PBE+D3(BJ) run on WC-type MoN finished: formation energy = -0.4 eV per atom [experiment: MoN (phase not stated): formation enthalpy -17 kcal/mol]
PBE run on rhombohedral CsH₆HfKO₆ in R3 (remark: doubtful: it relaxed to a cell whose proportions differ from the given one's by over 8%) finished: formation energy = -1.7 eV per atom
LAK run on orthorhombic AgAl₂Cu in Pmm2 (remark: doubtful: it includes the strain energy of another functional's geometry) finished: formation energy = 0.0 eV per atom
SevenNet-l3i5 (machine-learned potential) run on ScTaO4 in Cmmm finished: formation energy = -3.1 eV per atom
WC run on orthorhombic Ba₂O₉SrTi₃ in Amm2 (remark: doubtful: it includes the strain energy of another functional's geometry) finished: formation energy = -3.5 eV per atom
LDA run on SiGe in P3m1 finished: formation energy = 0.0 eV per atom
MACE-MPA-0 (machine-learned potential) run on orthorhombic CaO₆PbTi₂ in Cmcm finished: formation energy = -2.9 eV per atom
WC run on Ni3Cu3Sn2 in Pm finished: formation energy = -0.1 eV per atom
MS2 run on orthorhombic GePd₂Pt₄Si₂ in Immm (remark: doubtful: it includes the strain energy of another functional's geometry) finished: formation energy = -0.6 eV per atom
PET-OMat-S (machine-learned potential) run on trigonal ordered In₀.₅Al₀.₅N in P3m1, P3m1 configuration, 38% heteroatomic pairs finished: formation energy = -0.6 eV per atom
optB86b-vdW run on Ir2P in Fm-3m finished: formation energy = -0.3 eV per atom
PET-OMat-S (machine-learned potential) run on rhombohedral LuSmTe₂ in R3̄m finished: formation energy = -1.3 eV per atom
PBE run on trigonal CuGaO₂ in P3m1 finished: formation energy = -1.0 eV per atom
optB86b-vdW run on monoclinic BiInO₃ in C2/m (remark: doubtful: it includes the strain energy of another functional's geometry) finished: formation energy = -1.5 eV per atom
MACE-MPA-0 (machine-learned potential) run on Co2Te3 in R-3 finished: formation energy = -0.2 eV per atom
WC run on hexagonal La₈S in P6̄2m (remark: doubtful: it includes the strain energy of another functional's geometry) finished: formation energy = -0.4 eV per atom
revPBE run on monoclinic CdClGaS₂ in P2/m (remark: doubtful: it includes the strain energy of another functional's geometry) finished: formation energy = -0.5 eV per atom
SevenNet-0 (machine-learned potential) run on NaTe2O6 in Fd-3m finished: formation energy = -1.1 eV per atom
r2SCAN run on orthorhombic CoSi₂Ta in Pmmm finished: formation energy = -0.1 eV per atom
PBEsol run on cubic AgGeMnPt in F4̄3m finished: formation energy = 0.0 eV per atom
r2SCAN run on trigonal SSeSn₃Te in P3m1 finished: formation energy = -0.3 eV per atom
SCAN run on tetragonal ordered Hf₀.₅Ti₀.₅O₂ in P4̄m2 finished: formation energy = -3.6 eV per atom [experiment: HfTiO4 (orthorhombic alpha-PbO2 type, disordered, Pbcn): formation enthalpy -2034 kJ/mol (powder, 298 K, oxide-melt solution calorimetry with tabulated oxide enthalpies)]
PBE+D3(BJ) run on trigonal Bi₅SbTe₆ in P3m1 finished: formation energy = -0.2 eV per atom
PBEsol run on orthorhombic ordered Hf₀.₇₅Ti₀.₂₅Se₂ in Cmmm finished: formation energy = -0.9 eV per atom
PBEsol run on trigonal CSi in P3m1 (remark: doubtful: it includes the strain energy of another functional's geometry) finished: formation energy = 0.0 eV per atom [experiment: CSi (phase not stated): formation enthalpy -65 kJ/mol (298 K)]
r2SCAN run on tetragonal O₆PbSrTi₂ in P4/mmm (remark: doubtful: it includes the strain energy of another functional's geometry) finished: formation energy = -3.0 eV per atom
PET-OMat-S (machine-learned potential) run on monoclinic Ge₃Pb in C2/m finished: formation energy = 0.2 eV per atom
revPBE run on BaSrZr2O6 in Amm2, started as Amm2 (remark: doubtful: it includes the strain energy of another functional's geometry) finished: formation energy = -3.1 eV per atom
LAK run on orthorhombic ordered MoGe₀.₅Si₁.₅ in Amm2 finished: formation energy = -0.3 eV per atom
PBE run on rhombohedral ordered InAs₀.₄Sb₀.₆ in R3m finished: formation energy = -0.1 eV per atom
r2SCAN run on V3Re7 in P3m1 finished: formation energy = 0.1 eV per atom
LDA run on trigonal Br₂Cu₃I in P3̄m1 finished: formation energy = -0.3 eV per atom